| formula | space group | system | functional | remark | result | observed |
|---|---|---|---|---|---|---|
| YSeI | Pmmn | -1% biaxial strain in the (001) plane | MACE-MPA-0+D3(BJ) (machine-learned potential) | without LO-TO splitting | highest zone-center phonon frequency 208 cm⁻¹ | - |
| TiSc₂GeC | P4/mmm | - | rVV10 | - | density of states within about 0.2 eV of the Fermi level 0.718 states/eV per atom | - |
| TiCsO₆I | P312 | - | r2SCAN meta-GGA | - | calculated smallest direct gap 2.527 eV | - |
| CdRb₂F₂I₂ | I4/mmm | -1% biaxial strain in the (001) plane | rev-vdW-DF2 | - | energy relative to the unstrained cell 1.167 meV/atom; mean in-plane stress, positive in tension -0.683 GPa | - |
| TiBaP₂ | C2/m | - | r2SCAN meta-GGA | - | lattice constant a 6.686 Å; lattice constant b 3.858 Å; lattice constant c 7.411 Å; density 4.501 g/cm³; mean distance to the nearest neighbour 2.723 Å; mean distance from Ti to its 6 nearest neighbours 2.579 Å | - |
| PdLaSi | P-6m2 | +2.4% uniaxial strain along [1-100] | r2SCAN meta-GGA | - | mean transverse strain -0.948 % | - |
| RuNiCu4 | P4/mmm | - | r2SCAN+rVV10 | - | formation energy 0.14 eV per atom | - |
| WZrS₂Te₂ | P3m1 | at 6 GPa | DFT-LDA | - | volume 20.2 Å³ per atom | - |
| BiLaNa₂Se₂S₂ | P2/m | - | optB88-vdW | - | volume 26.7 Å³ per atom | - |
| CoVSi | P-62m | - | GGA-PBEsol | - | volume 11.7 Å³ per atom | CoVSi (Pnma): volume 12.23 Å³/atom (293 K, diffraction) |
| tetragonal Ni₃Ta | - | - | DFT-LDA | - | density of states within about 0.2 eV of the Fermi level 0.357 states/eV per atom; mean Fermi velocity 4.557 10⁵ m/s | - |
| Ir₃Cu | Cmmm | +2.4% uniaxial strain along [100], other dimensions held | r2SCAN meta-GGA | - | density of states within about 0.2 eV of the Fermi level 1.516 states/eV per atom; mean Fermi velocity 3.178 10⁵ m/s; energy relative to the unstrained cell 11.13 meV/atom; uniaxial stress, positive in tension 10.57 GPa | - |
| Cd₂ZnPbSe₂Te₂ | Cm | - | r2SCAN meta-GGA | - | bulk modulus 36 GPa | - |
| PtCuMnSc | F-43m | - | DFT-LDA | - | calculated band gap 0.00 eV | - |
| indium digermanate | Fd-3m | - | DD-RSH-CAM | - | calculated band gap 4.34 eV | In2Ge2O7 (C2/m): band gap 4.43 eV |
| IrCuY₂ | P4/mmm | - | GGA-PBEsol | - | longitudinal speed of sound in a polycrystal 4.268 km/s; transverse speed of sound in a polycrystal 2.161 km/s; elastic Debye temperature 267.4 K | - |
| AlAgTa | Imma | - | HSEsol | - | density of states within about 0.4 eV of the Fermi level 0.387 states/eV per atom | - |
| HfIrCoAl | F-43m | - | GGA-PBEsol | - | elastic constant C12 168.2 GPa; elastic constant C44 105.5 GPa; largest spin moment on one atom 0.923 μB; Poisson's ratio (Hill average) 0.324; longitudinal speed of sound in a polycrystal 4.922 km/s; transverse speed of sound in a polycrystal 2.514 km/s | - |
| B₃PAsSb | Imm2 | at 6 GPa | HSE06 hybrid DFT | - | calculated smallest direct gap 1.184 eV | - |
| B₄N₂PAs | P3m1 | +2.25% shear strain between [11-20] and [0001] | revTPSS | - | density of states within about 0.2 eV of the Fermi level 0.072 states/eV per atom | - |
| AuCuCa₂O₄ | P4/mmm | - | r2SCAN meta-GGA | - | lowest optical phonon at the zone centre (negative if imaginary) -84.75 cm⁻¹ | - |
| Hg₃CdTe₄ | I-42m | - | DFT-LDA | doubtful: it includes the strain energy of another functional's geometry | formation energy -0.15 eV per atom | - |
| SnCuF₆ | P-1 | -4.5% uniaxial strain along [010], other dimensions held | GGA-PBEsol | - | lowest optical phonon at the zone centre (negative if imaginary) 108.4 cm⁻¹ | - |
| In6AlN6Sb | R3m | - | MACE-MPA-0 (machine-learned potential) | - | shear modulus (Hill average) 24.25 GPa; Young's modulus (Hill average) 63.52 GPa; elastic constant C11 132.8 GPa; elastic constant C12 62.70 GPa; elastic constant C13 17.86 GPa; elastic constant C33 76.02 GPa | - |
| AgPdSr₂N | P4/mmm | - | r2SCAN meta-GGA | - | resistivity from phonons at 300 K (in the basal plane) 58.74 μΩ cm; resistivity from phonons at 300 K (along c) 12.68 μΩ cm; electron-phonon coupling constant λ 0.253; electrons' mean free path at 300 K 9.768 nm | - |
| TaW2B6 | R-3m | -1.5% uniaxial strain along [11-20] | HISS | without LO-TO splitting | highest zone-center phonon frequency 964 cm⁻¹ | - |
| In3GaN4 | P3m1 | - | PET-OMat-S (machine-learned potential) | - | mean lattice thermal conductivity at 300 K 48.49 W/(m K); lattice thermal conductivity across the c axis at 300 K 52.23 W/(m K); lattice thermal conductivity along the c axis at 300 K 41.01 W/(m K); mean lattice thermal conductivity at 300 K with a single isotope of each element 49.28 W/(m K) | - |
| HfTe | P6₃mc | - | HSE06 hybrid DFT | doubtful: it includes the strain energy of another functional's geometry | energy relative to the P-6m2 structure 548.8 meV/atom | - |
| Hf2SnPtSe8 | P2/m | +1.2% uniaxial strain along [100] | DFT-LDA | - | density of states within about 0.4 eV of the Fermi level 0.271 states/eV per atom | - |
| Be2HgZnTe4 | Pmm2 | - | N12 | - | volume 26.5 Å³ per atom | - |
| NbInTlRbTe₄ | I222 | on the lattice of CsTlInNbTe4 | HSE06 hybrid DFT | - | calculated band gap 1.74 eV | - |
| RuTaP | F-43m | on the lattice of TaRuAs | GGA-PBEsol | - | calculated smallest direct gap 1.107 eV | - |